Calculated properties

| formula | symmetry | case | theory | remark | result | expt. |
|---|---|---|---|---|---|---|
| chalcopyrite LiInTe₂ | - | - | G0W0 from r2SCAN, with spin-orbit coupling where it matters, at 300 K | - | p-type DOS effective mass md* at the G₀W₀ level 0.59 mₑ | - |
| Bi₃NbO₈ | Pc | - | HSE06 | - | calculated band-gap energy 2.3 eV | - |
| Y₃Co₁₃B₂ | P6/mmm | - | r2SCAN | - | average volume per atom 13 A^3/atom | - |
| Sc₂PdAl | Fm3̄m | (311) facet | r2SCAN | perhaps lowered by a distortion | γ_surf 1.5 J m⁻² | - |
| La₂ZnNiO₆ | R3̄ | compare: mixture | LDA | - | V_LDA 10.96 A^3/atom; E_f (LDA) -2.610 eV/atom | - |
| ScSe2 | C2/m | - | r2SCAN | - | κL along the highest-κ direction at 300 K (r2SCAN, BTE) 7.65 W m⁻¹ K⁻¹ | - |
| ScPt₂ | I4₁/amd | - | r2SCAN, with independent particles | - | extinction coefficient κ of the film at a wavelength of 365 nm 2.93; film RI at 365 nm 2.87 | - |
| Ti₆OF | P3̄1c | - | Meep, on r2SCAN | - | ER of the wire-grid polarizer (WGP) at 248 nm 21.0 dB; wire grid polarizer transmission (248 nm) 48 % | - |
| Sr3ReN4 | Fmm2 | - | r2SCAN | - | rms Fermi velocity 3.19 10⁵ m/s; unscreened plasma frequency along a 2.16 eV; intraband plasma frequency for b-axis polarisation 3.15 eV; plasma frequency for light polarized along c 2.30 eV | - |
| Sc2O2Se | P-3m1 | temperature: 300 | r2SCAN | - | c-axis lattice thermal conductivity at 300 K from the Boltzmann transport equation with r2SCAN 10.93 W m⁻¹ K⁻¹ | - |
| Nd₃Te₄ | I4̄3d | - | a learned potential, at 300 K with vibrations, on a structure that the potential relaxed and DFT didn't | - | vibrationally corrected equilibrium volume at 300 K (machine learning interatomic potential) 30.01 A^3/atom | volume = 29.95 Å³/atom (diffraction) |
| InSeCl | Pmmn | - | HSE06+D3 | - | calculated band-gap energy 1.7 eV | - |
| orthorhombic La₂TiO₅ | - | - | r2SCAN with the gap of HSE06, with independent particles | - | largest principal static electronic refractive index n(0) 1.99; WDD single-effective-oscillator energy Eo 9.4 eV | - |
| Ba₂ZnF₆ | I4/mmm | - | r2SCAN | - | net magnetic moment μ 0.0 μ_B/atom | - |
| K₂PdS₂ | Immm | - | HSE06 | - | calculated Eg^dir 2.81 eV; calculated density 3.39 g cm⁻³; formation energy with respect to competing phases -59 meV per atom | - |
| B2 ScMg | Pm3̄m | - | r2SCAN | - | E_form 0.0 eV/atom | - |
| Dy₂MnTcO₆ | P2₁/c | - | r2SCAN+U | - | E_form -3.0 eV/atom | - |
| LiMnFeO4 | Imma | - | HSE06 | - | calculated Eg^dir 3.09 eV | - |
| Fe₄Si | I4/m | - | r2SCAN+DMFT at 600 K with a fixed double counting | - | resistivity change with the assumed scattering rate scaled by 0.1 10 %; DMFT-calculated κel at 600 K 15.7 W m⁻¹ K⁻¹ | - |
| BiWAsO₆ | Amm2 | - | HSE06 | - | net magnetic moment μ 0.0 μ_B/atom | - |
| SrS₂ | I4/mcm | - | HSE06 | - | calculated Eg^dir 3.03 eV | - |
| LaTi₂O₅ | Pmmn | - | r2SCAN | - | bulk modulus B0 77 GPa | - |
| AgTiF₆ | P1̄ | - | r2SCAN+U | - | E_form -2.7 eV/atom | - |
| HgZn₂Te₃ | Cc | - | HSE06 | - | calculated band-gap energy 1.4 eV | - |
| Ag2CuTaTe4 | P-42m | - | HSE06 | - | calculated band-gap energy 1.8 eV | - |
| Zr₅CoSb₃ | P6₃/mcm | - | r2SCAN | - | modulus of rigidity 72 GPa; Young's modulus (Y) 181 GPa | - |
| Pd₄S | P4̄2₁c | - | r2SCAN | - | modulus of rigidity 39 GPa; Young's modulus (Y) 108 GPa | - |
| HfZrN | P3m1 | (101̄2) facet | r2SCAN | - | γ_surf 2.0 J m⁻² | - |
| CuZn₇ | Fm3̄m | - | r2SCAN, harmonic | - | lowest zone-center optical phonon frequency from r2SCAN (imaginary modes shown as negative) 96 1/cm; highest q = 0 phonon frequency from the analytic part of the r2SCAN dynamical matrix 214 1/cm; min. cell-doubling phonon freq. (r2SCAN, imaginary as negative) 70 1/cm; largest imaginary phonon frequency (r2SCAN, given as negative, 0 if none) 0 1/cm; ω_max (r2SCAN) 214 1/cm; mean phonon wavenumber at the r²SCAN level 129 1/cm | - |
| ScPd2 | Fddd | - | r2SCAN | - | calculated density 8.61 g cm⁻³; formation energy with respect to competing phases 53 meV per atom; cohesive energy Ec 4.93 eV/atom; density of states at the Fermi level 0.43 per eV per atom | - |
| Ni2CoSe4 | Cm | - | r2SCAN+rVV10 | - | charge-current spin polarization Pj (majority spin positive) 5 %; rms Fermi velocity 3.59 10⁵ m/s; minimum plasma energy ħω_p over all directions 2.46 eV; ρ0λ 22.4 10⁻¹⁶ Ω m²; ρ × λ (best axis) 17.8 10⁻¹⁶ Ω m²; ρλ along the worst axis 32.4 10⁻¹⁶ Ω m² | - |
| Sr₂Zn₃In | Cm | - | r2SCAN | - | average volume per atom 25 A^3/atom | - |